Calculated properties

Sc4CoCu3 in #123, -3.6% (001) biaxial strain, out-of-plane dimension fixed by HSE06 (remark: doubtful) => maximum local spin moment 1.410 Bohr magnetons
CuCoRhF6 in P312, spins up-up-down by TM => maximum local spin moment 2.690 Bohr magnetons, relative energy vs. the run started with all spins parallel -0.884 meV per Co atom
MnGeF6 in #2 by HSEsol => maximum local spin moment 4.461 Bohr magnetons
Mn2GeI6 in #162 by PBEsol+SOC => maximum local spin moment 4.332 Bohr magnetons, largest magnitude of the atomic orbital moment μ_L 0.027 Bohr magnetons
americium dioxide in #225, +0.75% isotropic strain within the (001) plane by r2SCAN => maximum local spin moment 5.355 Bohr magnetons, ΔE vs. the undeformed cell 1.577 meV per atom, ⟨σ_∥⟩ (tension positive) 2.907 GPa
Fe3GaCd2 in #123 by r2SCAN (remark: doubtful: the cells may differ in a second way, such as a distortion that only some of them made, so their differences needn't come from the stated change) => maximum local spin moment 3.007 Bohr magnetons, M_orb for the most magnetic atomic species 0.052 Bohr magnetons
MnSe in P-3m1 by r2SCAN => maximum local spin moment 4.186 Bohr magnetons
VPt2S2Se4 in #156, moments aligned ferromagnetically by HSE06+D3(BJ) => maximum local spin moment 1.458 Bohr magnetons
Mn2CoInN in #123, +2% isotropic strain within the (001) plane by sX-LDA => maximum local spin moment 4.210 Bohr magnetons
CdCeCu2 in #194 by r2SCAN => maximum local spin moment 0.855 Bohr magnetons
K6Fe2O5 in #8 by r2SCAN => maximum local spin moment 3.450 Bohr magnetons
Fe3As2O8 in #2, +2% (001) biaxial strain, out-of-plane dimension fixed by HSE06 => maximum local spin moment 3.554 Bohr magnetons, ⟨σ_∥⟩ (tension positive) 3.861 GPa
PbNiC2O6 in R-3m by LAK => maximum local spin moment 1.753 Bohr magnetons
C12H14MnN4O14 in #2, at 0.5 GPa by HSE06 => maximum local spin moment 4.187 Bohr magnetons
iron vanadate in #12 by HSE06 (remark: not the ground state) => maximum local spin moment 4.125 Bohr magnetons [experiment: FeVO4 (P-1): ordered moment = 4.51 μB (for Fe, the largest of three sites, along the ellipse's major axis, at 2 K, by neutron diffraction)]
SrCo3V4O12 in Im-3 by r2SCAN => maximum local spin moment 2.494 Bohr magnetons